Calculated properties

With TPSS, we obtain for TiNi5P (P4/mmm) a mean density of states in a window of roughly ±0.2 eV centred on EF of 0.520 states/eV per atom.
Calculations on GaIn₃P₃As (Pm) (-2.25% biaxial strain in the (001) plane) with HSE yield a unit-cell edge length a of 5.713 Å, a length of lattice vector b of 4.030 Å, a lattice constant c of 8.405 Å, a mass per unit volume of 4.994 g/cm³, an average nearest-neighbour interatomic distance of 2.455 Å and a shortest In nearest-neighbour distance of 2.512 Å.
With PET-OMAD-S (machine-learned potential), we obtain for Pb₇S₅Se₂ (R3m) a formation energy from the elements of -0.40 eV atom⁻¹.
Calculations on CoPt (R-3m) with GGA-PBEsol (remark: without LO-TO splitting) yield a maximum zone-center phonon frequency (no LO-TO splitting) of 295 cm⁻¹.
With HSE06+BSE, we obtain for MgSrO₄ (C2) a ground-state direct-exciton binding energy of 2.915 eV and a first bright exciton energy EX of 4.550 eV.
Calculations on Hg₂PdRb₂Cl₈ (C2/m) with mBEEF yield a mean atomic volume of 30.6 Å3/atom. Experiment gives Hg2PdRb2Cl8 (C2/m) a volume of 27.85 Å³/atom (diffraction).
With r²SCAN, we obtain for Ga₂InNaS₄ (I4/m) (remark: doubtful: the cell and its end members may not have kept one structure) a mixing enthalpy with respect to I4/mcm InGaS₂ and I4/mcm NaGaS₂ of 83.15 meV per atom.
With HSE, we obtain for ordered Sc₀.₅Al₀.₅N (P4/mmm) (at 3 GPa) a mean atomic volume of 9.9 Å3/atom.
With GGA-PBEsol, we obtain for perovskite MgKF₃ a lowest q = 0 optical phonon frequency ν_opt (minus sign if imaginary) of 147.5 cm⁻¹, a lattice thermal conductivity (κxx + κyy + κzz)/3 at room temperature of 6.099 W/m·K and a κl,avg (300 K, no isotope scattering) of 6.148 W/m·K. Experiment gives it a thermal conductivity of 10 W/(m K) (295 K).
With HSE, we obtain for CrMo₃Zr₂ (R3̄m) a mean density of states in a window of roughly ±0.4 eV centred on EF of 0.477 states/eV per atom and a highest Gamma-point phonon wavenumber of the calculated cell of 324.4 cm⁻¹.
With SCAN+rVV10, we obtain for HfSTe (P6₃mc) a mean density of states in a window of roughly ±0.2 eV centred on EF of 0.187 states/eV per atom.
Calculations on HfSe₃ (P2₁/m) (-1.5% biaxial strain in the (001) plane) with r2SCAN+D3(BJ) yield an elastic strain energy of 4.648 meV per atom and an average of the two in-plane principal stresses (tension taken as positive) of -2.160 GPa.
With HSE06+D3(BJ), we obtain for AuNO₂F₆ (P2/m) a B0 of 15 GPa.
Calculations on MgRa₂F₆ (I4/mmm) with OFR2 yield an average electron effective mass of 0.41 m0.
With r2SCAN+D3(BJ), we obtain for HgMgSiGeAs₄ (I4̄) a direction-averaged hole mass mh (harmonic mean) of 0.158 m0 and a mixing enthalpy with respect to I4̄ MgHgSi₂As₄ and I4̄ MgHgGe₂As₄ of -0.380 meV per atom.
With SCAN, we obtain for Al₆RuIrTi (P4mm) (remark: doubtful: it includes the strain energy of another functional's geometry) a formation energy from the elements of -0.52 eV atom⁻¹.
Calculations on Sc4Ga2CN (P-3m1) with GGA-PBEsol yield a mean atomic volume of 16.1 Å3/atom.
With GGA-PBEsol, we obtain for MgS (F-43m) a mean atomic volume of 22.5 Å3/atom. In experiments on MgS (Fm-3m), the volume is 17.61 Å³/atom (diffraction).
Calculations on Ru2IrNi2Al5 (P4mm) with LDA yield a mean atomic volume of 12.4 Å3/atom.
Calculations on GeSnS2 (Amm2) with DD-r2SCANH yield a calculated E_gap of 0.73 eV.
Calculations on Cu₂O (Fm3̄m) with r²SCAN yield a lowest q = 0 optical phonon frequency ν_opt (minus sign if imaginary) of -318.9 cm⁻¹.
Calculations on CaTi2O5 (C2) with HSE (remark: without LO-TO splitting) yield a maximum zone-center phonon frequency (no LO-TO splitting) of 868 cm⁻¹.
Calculations on AlGaIn₂Sb₃As (P1) (+2% biaxial strain in the (001) plane) with GGA-PBEsol yield a mean atomic volume of 30.4 Å3/atom.
With PET-MAD-S 1.6+D3(BJ) (machine-learned potential), we obtain for Ag₂SrSiS₄ (I222) (remark: without LO-TO splitting) a maximum zone-center phonon frequency (no LO-TO splitting) of 511 cm⁻¹.